Computed values

When CuPdScY (space group P4/nmm, #129) is calculated with r²SCAN, the E_f is -0.56 eV atom⁻¹.
When AuNa₅O₂Te (space group P4/mmm, #123) is calculated with r²SCAN, the E_f is -1.19 eV atom⁻¹.
We ran r2SCAN+rVV10 on Ba2MgZn3Bi4 (space group C222) and found that its E_f is -0.53 eV atom⁻¹.
We ran PBEsol on SrRh2Bi2 (space group P3221) and found that its E_f is -0.25 eV atom⁻¹.
We ran r2SCAN+rVV10 on Si₄BC₄S (space group P3m1, #156) and found that its E_f is -0.34 eV atom⁻¹.
We ran r²SCAN on Cs₂P₂S₆ (space group Immm, #71) and found that its E_f is -0.85 eV atom⁻¹.
When α-lithium aluminate is calculated with PBE, the E_f is -2.70 eV atom⁻¹. Experiment gives LiAlO2 (P41212) a formation enthalpy of -1190 kJ/mol (298 K, Kubaschewski's thermochemical tables).
When HfNi₂Sb (space group P6₃/mmc, #194) is calculated with r²SCAN, the E_f is -0.54 eV atom⁻¹.
When cubic potassium hexabromostannate (space group Fm3̄m, #225) is calculated with HSEsol, the E_f is -1.29 eV atom⁻¹. Measurements on K2SnBr6 (phase not stated) find a formation enthalpy of -1218 kJ/mol (298 K).
When Li₈GeO₆ (space group R3̄, #148) is calculated with r²SCAN, the E_f is -2.02 eV atom⁻¹.
We ran PBE on GaNaTe₂ (space group I4̄2d, #122) and found that its E_f is -0.59 eV atom⁻¹.
We ran PBE on o-yttrium manganite and found that its E_f is -2.64 eV atom⁻¹.
We ran PBE on C15 Ni₂Lu and found that its E_f is -0.49 eV atom⁻¹.
When CdCs₂IBr₃ (space group P4/nmm, #129) is calculated with r²SCAN, the E_f is -1.59 eV atom⁻¹.
When Co4O3(PO4)2 (space group P-1) is calculated with r2SCAN+U, the E_f is -1.70 eV atom⁻¹.
We ran r²SCAN on La3NbSb5 (space group P63/mcm) and found that its E_f is -1.07 eV atom⁻¹.